Computed values

Zn$_3$Mg$_2$S$_4$Se (R3m) by r2SCAN+SOC => atomic volume 21.4 Å³ per atom
TiSiO4 (I-4m2) by rigid-ion Morse (force field) => atomic volume 10.2 Å³ per atom
Sr$_2$PCl (R$\bar{3}$m) by PET-OMat-S (machine-learned potential) => atomic volume 30.6 Å³ per atom
galena (PbS) (Fm-3m) by DFT (r2SCAN) => atomic volume 26.7 Å³ per atom; vs experiment: volume 26.06 Å³/atom (250 K, diffraction)
SrZnSn (P63/mmc) by DFT (PBEsol) => atomic volume 27.1 Å³ per atom
IrSi (P4/nmm) by HSEsol+SOC => atomic volume 13.4 Å³ per atom; vs experiment: IrSi (Pnma): volume 13.99 Å³/atom (diffraction)
L21 GaFe$_2$Mn by DFT (LDA) (remark: not the ground state) => atomic volume 10.7 Å³ per atom
hafnon (HfSiO$_4$) by PET-MAD-S 1.6 (machine-learned potential) => atomic volume 10.8 Å³ per atom; vs experiment: volume 10.73 Å³/atom (diffraction)
AlIn$_4$P$_2$Sb$_3$ (R3m) by HISS => atomic volume 29.4 Å³ per atom
CdTl4P4S (R3m) by DFT (LDA) => atomic volume 26.3 Å³ per atom
Ca$_2$SbN$_3$ (C2/c) by HSEsol+SOC => atomic volume 15.5 Å³ per atom
Nb$_8$TiHf (Cmmm), +3% biaxial strain in the (010) plane by HSE03 => atomic volume 18.6 Å³ per atom
Au$_4$PdYb (F$\bar{4}$3m) by MACE-MPA-0 (machine-learned potential) => atomic volume 19.6 Å³ per atom
Pt$_2$CdZnMg$_2$O$_8$ (Imm2), +0.5% uniaxial strain along [010] by DFT (r2SCAN) => atomic volume 11.6 Å³ per atom
AgZr$_4$Mg (P4/mmm) by hybrid DFT (HSE06) => atomic volume 22.6 Å³ per atom
Au$_5$Co (Cmmm) by DFT (r2SCAN) (remark: not the ground state) => atomic volume 16.8 Å³ per atom
In$_3$NaP$_2$Te$_2$ (P$\bar{4}$m2), -1% biaxial strain in the (001) plane by hybrid DFT (HSE06) => atomic volume 31.0 Å³ per atom
Au2CdSiSe4 (I-42m) by DFT (LDA) => atomic volume 24.2 Å³ per atom
ZnPb$_2$O$_2$I$_2$ (C2/m) by DFT (LDA) => atomic volume 22.6 Å³ per atom
GaIn$_3$N$_4$ (P$\bar{4}$m2) by DFT (LDA) => atomic volume 14.2 Å³ per atom
Pt7Ni2 (P-31m), +0.8% biaxial strain in the (11-20) plane by HSE12s (remark: doubtful) => atomic volume 14.8 Å³ per atom
B3 AlP, -2.4% biaxial strain in the (111) plane by DFT (PBEsol) => atomic volume 19.7 Å³ per atom
Ru$_2$TbB$_2$ (I4/mmm) by DFT (PBEsol) => atomic volume 13.9 Å³ per atom
CsPbBiF6 (P312) by PET-MAD-S 1.6 (machine-learned potential) => atomic volume 24.7 Å³ per atom